Crystal  Symmetry  System  Method  Remark  Result  experiment
MnFeCo<sub>6</sub>  P4/mmm, No. 123  under biaxial strain of +2.4% in the (100) plane  DFT (PBEsol)  -  c-axis lattice parameter 7.091 Å; ρ<sub>calc</sub> 9.051 g/cc; mean NN distance 2.438 Å; minimum first-shell distance around Fe 2.452 Å; distance from iron to the furthest atom in its first coordination sphere 2.525 Å; ε<sub>⊥</sub> (normal to the (100) plane) -2.130 %  -
ordered W<sub>0.5</sub>Mo<sub>0.5</sub>O<sub>3</sub>  P4mm, No. 99  -  DFT (PBE)  doubtful  c-axis lattice parameter 4.106 Å  -
Li<sub>4</sub>SnCO<sub>6</sub>  C2, No. 5  at a pressure of 16 GPa  DFT (r2SCAN)  -  c-axis lattice parameter 5.352 Å; ρ<sub>calc</sub> 3.952 g/cc; mean NN distance 1.635 Å; average distance from the Sn site to its 3 nearest neighbors 1.901 Å  -
Ag<sub>5</sub>InSnSb  Pmm2, No. 25  under biaxial strain of -1.5% in the (001) plane  DFT (PBEsol)  -  c-axis lattice parameter 5.315 Å; ρ<sub>calc</sub> 9.631 g/cc; mean NN distance 2.930 Å; minimum first-shell distance around Sn 2.955 Å; ε<sub>⊥</sub> (normal to the (001) plane) 2.623 %  -
InN  -  under biaxial strain of -2% in the (10-10) plane  DFT (PBE)  -  c-axis lattice parameter 5.675 Å; ρ<sub>calc</sub> 6.802 g/cc; mean NN distance 2.169 Å; minimum first-shell distance around In 2.169 Å; distance from indium to the furthest atom in its first coordination sphere 2.174 Å; ε<sub>⊥</sub> (normal to the (10-10) plane) 1.744 %  unstrained InN (P63mc): a = 3.54, c = 5.7 Å; unstrained InN (wurtzite, P63mc): density 6810 kg/m³ (300 K)
AuSbTe<sub>2</sub>  P3m1, No. 156  -  DFT (PBEsol)  doubtful  c-axis lattice parameter 7.651 Å  -
BaFe<sub>2</sub>P<sub>2</sub>  I4/mmm, No. 139  under biaxial strain of -2% in the (100) plane  DFT (PBEsol)  -  c-axis lattice parameter 11.89 Å; ρ<sub>calc</sub> 6.096 g/cc; mean NN distance 2.387 Å; minimum first-shell distance around Fe 2.168 Å; distance from iron to the furthest atom in its first coordination sphere 2.196 Å; ε<sub>⊥</sub> (normal to the (100) plane) 1.311 %  unstrained BaFe2P2 (I4/mmm): a = 3.84, c = 12.442 Å
PdNiGeSi  P4mm, No. 99  under biaxial strain of -0.8% in the (100) plane  DFT (PBEsol)  -  c-axis lattice parameter 4.890 Å; ρ<sub>calc</sub> 8.227 g/cc; mean NN distance 2.356 Å; minimum first-shell distance around Ge 2.353 Å; distance from germanium to the furthest atom in its first coordination sphere 2.807 Å; ε<sub>⊥</sub> (normal to the (100) plane) 1.427 %  -
HfTi<sub>2</sub>Nb<sub>2</sub>N<sub>5</sub>  R3m, No. 160  [11-20] axis strained uniaxially by -3%  DFT (r2SCAN)  -  c-axis lattice parameter 38.47 Å; ρ<sub>calc</sub> 8.553 g/cc; mean NN distance 2.156 Å; minimum first-shell distance around N 2.104 Å; distance from nitrogen to the furthest atom in its first coordination sphere 2.233 Å; strain averaged over the two transverse directions 0.874 %  -
LaBiAl<sub>2</sub>O<sub>6</sub>  P4<sub>2</sub>/mcm, No. 132  [100] axis strained uniaxially by +1%  DFT (PBEsol)  -  c-axis lattice parameter 7.591 Å; ρ<sub>calc</sub> 7.661 g/cc; mean NN distance 2.016 Å; minimum first-shell distance around Al 1.898 Å; distance from aluminum to the furthest atom in its first coordination sphere 1.912 Å; strain averaged over the two transverse directions -0.228 %  -
LuH<sub>3</sub>O<sub>3</sub>  P6<sub>3</sub>, No. 173  under biaxial strain of +1.5% in the (11-20) plane  DFT (PBEsol)  -  c-axis lattice parameter 3.472 Å; ρ<sub>calc</sub> 6.596 g/cc; mean NN distance 1.172 Å; minimum first-shell distance around Lu 2.324 Å; distance from lutetium to the furthest atom in its first coordination sphere 2.805 Å; ε<sub>⊥</sub> (normal to the (11-20) plane) -1.370 %  -
Ba<sub>6</sub>In<sub>5</sub>N  R-3c, No. 167  under biaxial strain of -3.6% in the (11-20) plane  DFT (PBE)  -  c-axis lattice parameter 43.06 Å; ρ<sub>calc</sub> 5.514 g/cc; mean NN distance 2.872 Å; minimum first-shell distance around N 2.714 Å; distance from nitrogen to the furthest atom in its first coordination sphere 2.808 Å; ε<sub>⊥</sub> (normal to the (11-20) plane) 3.527 %  unstrained Ba6In5N (R-3c): a = 8.234, c = 44.12 Å (293 K, diffraction)
ordered Mg<sub>0.75</sub>Zn<sub>0.25</sub>O  R-3m, No. 166  [11-20] axis strained uniaxially by +0.5%  DFT (PBE)  -  c-axis lattice parameter 29.54 Å; ρ<sub>calc</sub> 4.292 g/cc; mean NN distance 2.125 Å; minimum first-shell distance around Zn 2.155 Å; distance from zinc to the furthest atom in its first coordination sphere 2.170 Å; strain averaged over the two transverse directions -0.111 %  -
barium monoferrite (BaFe<sub>2</sub>S<sub>4</sub>)  I4/m, No. 87  [100] axis strained uniaxially by -1%  DFT (PBE)  -  c-axis lattice parameter 5.216 Å; ρ<sub>calc</sub> 4.007 g/cc; mean NN distance 2.362 Å; minimum first-shell distance around S 2.202 Å; distance from sulfur to the furthest atom in its first coordination sphere 2.205 Å; strain averaged over the two transverse directions 0.342 %  unstrained BaFe2S4 (β, I4/m): a = 7.678, c = 5.292 Å
In2Ga2AlAs5  R3m  -0.5% uniaxial strain along [11-20]  DFT (PBEsol)  -  c-axis lattice parameter 50.68 Å; ρ<sub>calc</sub> 5.148 g/cc; mean NN distance 2.485 Å; minimum first-shell distance around As 2.443 Å; distance from arsenic to the furthest atom in its first coordination sphere 2.635 Å; strain averaged over the two transverse directions 0.134 %  -
GeSi9  I-4m2  -0.8% uniaxial strain along [100]  DFT (PBEsol)  -  c-axis lattice parameter 27.30 Å; ρ<sub>calc</sub> 2.674 g/cc; mean NN distance 2.353 Å; minimum first-shell distance around Ge 2.380 Å; distance from germanium to the furthest atom in its first coordination sphere 2.385 Å; strain averaged over the two transverse directions 0.174 %  -
ordered Cd<sub>0.5</sub>Zn<sub>0.5</sub>S  P3m1, No. 156  under biaxial strain of +2% in the (10-10) plane  DFT (PBEsol)  -  c-axis lattice parameter 19.99 Å; ρ<sub>calc</sub> 4.491 g/cc; mean NN distance 2.399 Å; minimum first-shell distance around Cd 2.500 Å; distance from cadmium to the furthest atom in its first coordination sphere 2.541 Å; ε<sub>⊥</sub> (normal to the (10-10) plane) -1.963 %  -
Li2TiMoO6  R3  +1.5% biaxial strain in the (11-20) plane  DFT (PBE)  -  c-axis lattice parameter 13.97 Å; ρ<sub>calc</sub> 3.978 g/cc; mean NN distance 1.865 Å; minimum first-shell distance around Mo 1.795 Å; distance from molybdenum to the furthest atom in its first coordination sphere 1.809 Å; ε<sub>⊥</sub> (normal to the (11-20) plane) -0.859 %  -
GeSc<sub>2</sub>Se<sub>2</sub>Te<sub>2</sub>  I-4m2, No. 119  [100] axis strained uniaxially by +2%  DFT (PBEsol)  -  c-axis lattice parameter 11.42 Å; ρ<sub>calc</sub> 5.254 g/cc; mean NN distance 2.767 Å; minimum first-shell distance around Ge 2.795 Å; distance from germanium to the furthest atom in its first coordination sphere 2.909 Å; strain averaged over the two transverse directions -0.213 %  -
BiFeO3  R3c  -1% biaxial strain in the (10-10) plane  DFT-LDA  -  c-axis lattice parameter 12.93 Å; ρ<sub>calc</sub> 9.620 g/cc; mean NN distance 1.997 Å; minimum first-shell distance around O 1.899 Å; distance from oxygen to the furthest atom in its first coordination sphere 1.950 Å; ε<sub>⊥</sub> (normal to the (10-10) plane) 1.012 %  unstrained BiFeO3 (R3c): density 8.37 g/cm³; unstrained BiFeO3 (rhombohedral, R3c): a = 5.578, c = 13.862 Å (powder, XRD Rietveld)
Zn<sub>4</sub>SnSiO<sub>8</sub>  I-4, No. 82  under biaxial strain of -1% in the (110) plane  DFT (PBEsol)  -  c-axis lattice parameter 6.675 Å; ρ<sub>calc</sub> 5.220 g/cc; mean NN distance 1.832 Å; minimum first-shell distance around Zn 1.924 Å; distance from zinc to the furthest atom in its first coordination sphere 1.995 Å; ε<sub>⊥</sub> (normal to the (110) plane) 1.018 %  -
alpha-WSi<sub>2</sub>  -  [100] axis strained uniaxially by -2.25%  DFT (PBE)  -  c-axis lattice parameter 7.894 Å; ρ<sub>calc</sub> 9.850 g/cc; mean NN distance 2.615 Å; minimum first-shell distance around Si 2.615 Å; distance from silicon to the furthest atom in its first coordination sphere 2.639 Å; strain averaged over the two transverse directions 0.444 %  unstrained WSi2 (C11b, I4/mmm): a = 3.214, c = 7.83 Å (single crystal, single-crystal X-ray diffraction); unstrained WSi2 (tetragonal, I4/mmm): density 9.87 g/cm³ (theoretical density)
Al2AsP  R3m  +1% biaxial strain in the (11-20) plane  DFT (PBEsol)  -  c-axis lattice parameter 39.01 Å; ρ<sub>calc</sub> 3.022 g/cc; mean NN distance 2.408 Å; minimum first-shell distance around P 2.386 Å; distance from phosphorus to the furthest atom in its first coordination sphere 2.415 Å; ε<sub>⊥</sub> (normal to the (11-20) plane) -0.618 %  -
AuAlS<sub>2</sub>  P4/mmm, No. 123  under biaxial strain of +1% in the (010) plane  rev-vdW-DF2  -  c-axis lattice parameter 5.167 Å; ρ<sub>calc</sub> 6.769 g/cc; mean NN distance 2.584 Å; minimum first-shell distance around Au 2.584 Å; distance from gold to the furthest atom in its first coordination sphere 2.615 Å; ε<sub>⊥</sub> (normal to the (010) plane) -0.997 %  -
K<sub>3</sub>SbTe<sub>4</sub>  R3c, No. 161  [11-20] axis strained uniaxially by -0.8%  DFT (PBE)  -  c-axis lattice parameter 14.84 Å; ρ<sub>calc</sub> 3.830 g/cc; mean NN distance 3.052 Å; minimum first-shell distance around Te 2.765 Å; distance from tellurium to the furthest atom in its first coordination sphere 2.773 Å; strain averaged over the two transverse directions 0.332 %  -
RbLaTiO<sub>4</sub>  I4mm, No. 107  under biaxial strain of -0.8% in the (100) plane  DFT (PBEsol)  -  c-axis lattice parameter 16.62 Å; ρ<sub>calc</sub> 4.980 g/cc; mean NN distance 2.171 Å; minimum first-shell distance around Ti 1.732 Å; distance from titanium to the furthest atom in its first coordination sphere 1.935 Å; ε<sub>⊥</sub> (normal to the (100) plane) 0.398 %  -
ordered Mg<sub>0.4</sub>Zn<sub>0.6</sub>S  R3m, No. 160  under biaxial strain of -3% in the (0001) plane  DFT (PBEsol)  -  c-axis lattice parameter 48.61 Å; ρ<sub>calc</sub> 3.414 g/cc; mean NN distance 2.328 Å; minimum first-shell distance around Mg 2.373 Å; distance from magnesium to the furthest atom in its first coordination sphere 2.442 Å; ε<sub>⊥</sub> (normal to the (0001) plane) 2.160 %  -
Mo<sub>2</sub>CoNi<sub>2</sub>  I4mm, No. 107  -  DFT (PBEsol)  doubtful  c-axis lattice parameter 18.39 Å  -
Y4Pd4AlBi  P4/m  uniaxial [100] strain of -1.5%  DFT (PBE)  -  c-axis lattice parameter 3.910 Å; ρ<sub>calc</sub> 7.573 g/cc; mean NN distance 2.840 Å; minimum first-shell distance around Y 2.860 Å; distance from yttrium to the furthest atom in its first coordination sphere 3.455 Å; strain averaged over the two transverse directions 0.524 %  -
shandite-type Ni3Sn2S2  R-3m  -1% biaxial strain in the (10-10) plane  DFT (PBEsol)  -  c-axis lattice parameter 12.91 Å; ρ<sub>calc</sub> 7.244 g/cc; mean NN distance 2.304 Å; minimum first-shell distance around Sn 2.655 Å; distance from tin to the furthest atom in its first coordination sphere 2.816 Å; ε<sub>⊥</sub> (normal to the (10-10) plane) 1.020 %  unstrained Ni3Sn2S2 (R-3m): a = 5.459, c = 13.169 Å (diffraction); unstrained Ni3Sn2S2 (rhombohedral, R-3m): density 6.97 g/cm³ (calculated from X-ray cell)
Sr<sub>2</sub>ZrHfO<sub>6</sub>  I4/m, No. 87  under biaxial strain of -1.5% in the (110) plane  DFT (PBEsol)  -  c-axis lattice parameter 8.173 Å; ρ<sub>calc</sub> 6.748 g/cc; mean NN distance 2.154 Å; minimum first-shell distance around O 2.038 Å; distance from oxygen to the furthest atom in its first coordination sphere 2.102 Å; ε<sub>⊥</sub> (normal to the (110) plane) 0.872 %  -
alpha-V<sub>2</sub>O<sub>5</sub>  -  at a pressure of 0.5 GPa  PBE+D3(BJ)  doubtful  c-axis lattice parameter 4.304 Å  V2O5 (alpha, orthorhombic layered, Pmmn): a = 11.512, b = 4.371, c = 3.564 Å (Pmnm setting, X-ray diffraction, on the paper's own axes)